{"compound": "La2 O5 Pd2", "space_group": "P4_2/m", "system": "Au_Pd center, substitution level 1/8", "method": "DFT-HSE06", "lattice constant a [Å]": 6.705, "lattice constant c [Å]": 5.637, "mean distance from the doped site to its 4 nearest neighbours [Å]": 2.156, "change in volume per atom [%]": 0.854}
{"compound": "As3 Nb2 P5 Ta2", "space_group": "P1", "method": "DFT-r2SCAN", "shear modulus (Hill average) [GPa]": 110.5, "Young's modulus (Hill average) [GPa]": 267.8, "energy of mixing from TaNbAs4 and TaNbP4 in the Cm structure [meV/atom]": 16.91, "Poisson's ratio (Hill average)": 0.212, "longitudinal speed of sound in a polycrystal [km/s]": 6.292, "transverse speed of sound in a polycrystal [km/s]": 3.806}
{"compound": "Nb1 O6 Pb2 Ti1", "space_group": "P4/mmm", "method": "OFR2", "density of states within about 0.4 eV of the Fermi level [states/eV per atom]": 0.271}
{"compound": "C1 Sc2", "space_group": "P-3m1", "method": "optB86b-vdW", "density of states within about 0.4 eV of the Fermi level [states/eV per atom]": 0.849}
{"compound": "Li1 Ni2 Si1(110) surface", "space_group": "Fm-3m", "system": "thickness t = 5.8 Å", "method": "optB88-vdW", "remark": "doubtful: it includes the strain energy of another functional's geometry", "surface energy [J/m2]": 1.54}
{"compound": "Bi1 Cu1 Yb1", "space_group": "Cmc2_1", "method": "mBEEF", "density of states within about 0.4 eV of the Fermi level [states/eV per atom]": 0.085}
{"compound": "Al1 Cu1 S1 Te1", "space_group": "I2_12_12_1", "system": "N_S center, substitution level 1/8", "method": "PET-OMAD-S (machine-learned potential)", "substitution energy [eV]": 0.99}
{"compound": "Ag5 P1 Zn1", "space_group": "P4/mmm", "method": "r2SCAN+SOC", "volume [Å³/atom]": 17.5}
{"compound": "Ni3 Rh2(001) surface", "space_group": "Immm", "system": "thickness t = 6.4 Å", "method": "SOGGA", "work function [eV]": 4.70}
{"compound": "Mo1 Nb1 W3(010) surface", "space_group": "Fmm2", "system": "thickness t = 4.5 Å", "method": "DFT-HSE06", "work function [eV]": 4.68}
{"compound": "In8 Sn1(001) surface", "space_group": "I4/mmm", "system": "thickness t = 7.5 Å", "method": "DFT-r2SCAN", "remark": "doubtful", "density of states within about 0.2 eV of the Fermi level [states/eV per atom]": 0.398}
{"compound": "Pb6 S5", "space_group": "C2/m", "method": "DFT-PBEsol", "elastic Debye temperature [K]": 172.9}
{"compound": "Co6 Fe1 Ni2", "space_group": "Immm", "method": "SevenNet-l3i5 (machine-learned potential)", "volume [Å³/atom]": 10.9}
{"compound": "HgSnAs2", "space_group": "I-42d", "system": "Ge substituting for Sn, 1 in 8", "method": "DFT-HSE06", "substitution energy [eV]": 0.25}
{"compound": "Co1 La1 O1 P1", "space_group": "P4/nmm", "method": "PBEsol+DMFT", "largest lasting moment of a d shell in the paramagnet [μB]": 0.282, "largest instantaneous moment of a d shell [μB]": 1.412, "mass enhancement of the quasiparticles": 1.488}
{"compound": "ZrCoSi", "space_group": "Pnma", "system": "(001) surface, 7.0 Å film", "method": "DFT-PBEsol", "density of states within about 0.2 eV of the Fermi level [states/eV per atom]": 0.988}
{"compound": "Ga1 Li2 Rh1", "space_group": "F-43m", "method": "DFT-PBEsol", "volume [Å³/atom]": 13.1, "experiment": "volume = 13.72 Å³/atom (diffraction)"}
{"compound": "Ge1 Si5 Ta3", "space_group": "C2", "method": "DFT-PBEsol", "volume [Å³/atom]": 14.5}
{"compound": "full-Heusler HfNi2Sn(110) surface", "space_group": "Fm-3m", "system": "thickness t = 6.6 Å", "method": "r2SCAN+rVV10", "surface energy [J/m2]": 1.89}
{"compound": "Ge2SeTe", "space_group": "Pmc21", "system": "sheet, 2 layers", "method": "TASK", "remark": "doubtful: the cells may differ in a second way, such as a distortion that only some of them made, so their differences needn't come from the stated change", "electron affinity [eV]": 3.11}
{"compound": "I2 S1 Sb2 Se1", "space_group": "Pm", "system": "2D form, layer count 1", "method": "rVV10", "energy of formation [eV/atom]": -0.42}
{"compound": "B1 Sc6 Se5", "space_group": "C2/m", "system": "neutral Va_Se center (site 1 of 3), supercell size: 36 atoms, reference: pure elements", "method": "DFT-r2SCAN", "defect formation energy [eV]": 4.39}
{"compound": "Ba5Sr4", "space_group": "I4/mmm", "method": "DFT-r2SCAN", "computed band gap [eV]": 0.00}
{"compound": "Hf3 S9 Te1 Zr2", "space_group": "Cm", "system": "2D form, layer count 1", "method": "r2SCAN+D3(BJ)", "ionization energy [eV]": 5.49}
{"compound": "Br1 H3 O1", "space_group": "R3m", "system": "Cl_O center, substitution level 1/9", "method": "r2SCAN+D3(BJ)", "computed widest gap near the Fermi level [eV]": 4.746, "computed gap between filled and empty levels [eV]": 0.000}
{"compound": "Sn2MnTe4", "space_group": "C2/m", "system": "(100) surface, 13.5 Å film", "method": "HSE12", "largest spin moment on one atom [μB]": 4.386}
{"compound": "Pd4 Sb3 Sn1 Sr2", "space_group": "P-4m2", "system": "neutral O_i center, 30 atoms/cell", "method": "MS-B86bl", "density of states within about 0.4 eV of the Fermi level [states/eV per atom]": 0.448}
{"compound": "Cd2 Mg2 S3 Se1(010) surface", "space_group": "Cm", "system": "thickness t = 6.2 Å", "method": "PBEsol+D3(BJ)", "ionization energy [eV]": 5.99}
{"compound": "Cu2 Hf1 P2", "space_group": "C2/m", "method": "HSE03", "density of states within about 0.4 eV of the Fermi level [states/eV per atom]": 0.100}
{"compound": "Co2 V2 Zn1", "space_group": "P4/mbm", "system": "neutral Va_Zn center, 30 atoms/cell", "method": "DFT-r2SCAN", "density of states within about 0.4 eV of the Fermi level [states/eV per atom]": 0.790}
{"compound": "MgSiPAs", "space_group": "Cc", "system": "(010) surface, 4.1 Å film", "method": "HISS", "electron affinity [eV]": 4.02}
{"compound": "Ca1 Mg6 O8 V1", "space_group": "P4/mmm", "system": "neutral vanadium-on-Mg antisite defect (site 2 of 3), 32 atoms/cell", "method": "SCAN+rVV10", "net spin moment of the cell [μB]": 9.001, "largest spin moment on one atom [μB]": 2.612}